First-principles data

* tantalum(III) nitride (P63/mmc): r2SCAN lattice parameter along the a axis 2.952 angstrom, unit-cell edge length c 5.644 angstrom [measured: a = 3.048, c = 4.918 Å (diffraction)]
* ordered Cd0.25Zn0.75S0.75Se0.25 (Cm), point defect Sb(Se), under +1.6% of biaxial strain in the (001) plane (on the ordered crystal's own axes), 1 in 4: PBE lattice parameter along the a axis 14.84 angstrom, lattice parameter b 4.034 angstrom, unit-cell edge length c 6.906 angstrom, average distance from the dopant site to its 4 nearest neighbors 2.618 angstrom, change in average atomic volume 1.189 %
* CeFeSi (P4/nmm): PBEsol lattice parameter along the a axis 3.992 angstrom, unit-cell edge length c 6.568 angstrom, mass density 7.107 g/cm3, avg. NN distance rNN 2.500 angstrom, minimum distance between any two atoms 2.317 angstrom [measured: a = 4.062, c = 6.752 Å (tetragonal, X-ray diffraction)]
* melilite-type Ba2ZnGe2O7, point defect Sb(Ge), 1 in 4: r2SCAN lattice parameter along the a axis 8.387 angstrom, unit-cell edge length c 5.651 angstrom, average distance from the dopant site to its 4 nearest neighbors 1.972 angstrom, change in average atomic volume 1.728 %